| formula | symmetry | system | theory | remark | result | measured |
|---|---|---|---|---|---|---|
| Nb$_{3}$Co | P4/mmm | - | MACE-MPA-0 (machine-learned potential) | - | bulk modulus K 198 GPa | - |
| cubic SrRuO$_{3}$ | - | - | DFT (PBEsol) | doubtful | volume 12.0 Å³ per atom | SrRuO3 (Pnma): volume = 12.08 Å³/atom (diffraction) |
| Ag$_{2}$CoAl$_{3}$ | P3m1 | - | WC | - | magnetization M 0.16 μB per atom | - |
| alpha-SnSe | - | - | GLLB-SC | - | theoretical band gap E$_{g}$ 1.25 eV | band gap = 0.9 eV (orthorhombic) |
| α-KrF$_{2}$ | I4/mmm | at 4 GPa | SevenNet-l3i5+D3(BJ) (machine-learned potential) | - | lowest optical-branch frequency at the BZ center (negative for an imaginary mode) 149.9 cm^-1 | - |
| PtV2S6 | C2/m | +2% uniaxial strain along [010] | r2SCAN+D3(BJ) | - | density of states within about 0.2 eV of the Fermi energy 0.183 states/eV per atom; E$_{strain}$ 3.570 meV atom⁻¹; uniaxial stress (tension positive) 3.159 GPa | - |
| C4N5Se3 | P-1 | at 4.5 GPa | rVV10 | - | volume 12.7 Å³ per atom | - |
| Sc2Zr3N4 | P-3m1 | - | DFT (PBEsol) | - | optical reflectivity at a wavelength of 589 nm 43.81 %; n(589 nm) 1.627; extinction coefficient κ (λ = 589 nm) 2.164; n(193 nm) 2.190; extinction coefficient κ (λ = 193 nm) 1.710 | - |
| Re$_{3}$Se$_{2}$Te$_{4}$ | P$\bar{6}$m2 | - | rVV10 | - | theoretical band gap E$_{g}$ 0.00 eV | - |
| HfTa$_{3}$Nb$_{2}$Ru$_{6}$ | P4mm | - | HSE06 hybrid DFT | - | theoretical band gap E$_{g}$ 0.00 eV | - |
| TaIr$_{2}$ | Fd$\bar{3}$m | - | vdW-DF-cx | doubtful: it includes the strain energy of another functional's geometry | E$_{f}$ -0.20 eV per atom | - |
| TaCo$_{4}$Al$_{5}$ | P4/mmm | - | DFT (PBEsol) | - | density of states within about 0.2 eV of the Fermi energy 0.481 states/eV per atom; Voigt–Reuss–Hill shear modulus 113.9 GPa; Young's modulus (Voigt–Reuss–Hill average) 283.7 GPa; elastic stiffness c11 323.8 GPa; elastic stiffness c12 112.0 GPa; elastic stiffness c13 133.4 GPa | - |
| C$_{2}$I$_{4}$O$_{2}$Pt$_{2}$ | C2/c | -0.75% (001) biaxial strain | HSE06+D3(BJ) | - | theoretical band gap E$_{g}$ 2.56 eV | - |
| SmCsSe$_{2}$ | R$\bar{3}$m | - | DFT (PBEsol) | - | magnetization M 1.25 μB per atom | - |
| Hg$_{3}$CdS$_{4}$ | Amm2 | using the Hg$_{3}$ZnS$_{4}$ cell parameters | DFT (PBEsol) | - | average nearest-neighbor distance 2.486 Å; ⟨d$_{NN}$⟩ (Cd site, 4-fold coordination) 2.479 Å | - |
| TiSn$_{3}$S$_{4}$Se$_{4}$ | Pm | uniaxially strained by +1.5% along [010] | r2SCAN+rVV10 | doubtful: the gap is so narrow that the bands may be crossed or inverted | theoretical band gap E$_{g}$ 0.02 eV | - |